DFT results

Compound	Symmetry	System	Method	Remark	Result	lab value
rhombohedral ordered Ga1.5Al0.5O3	R3	-	GW (G0W0@PBE)	-	calculated bandgap 4.89 eV	Ga1.5Al0.5O3 (alloy, monoclinic beta, C2/m): band gap 5.15 eV (film, XPS energy loss onset)
LaScO3	P3m1	-	r²SCAN	-	mean atomic volume 13.9 Å3/atom	LaScO3 (Pnma): volume 13.31 Å³/atom (diffraction)
rhombohedral Mn3TeO6	R-3	ε_biax = +2% in the (0001) plane	LDA+U	not the ground state	calculated bandgap 0.36 eV	Mn3TeO6 (R-3): optical gap 2.6 eV (from a plot for an indirect gap, at room temperature, by diffuse reflectance, on a powder)
gamma-InSe	R3m	at 1.5 GPa	PET-OMAD-S+D3(BJ) (machine-learned potential)	-	lowest ω_opt(Γ) (< 0 if imaginary) 32.63 cm⁻¹	-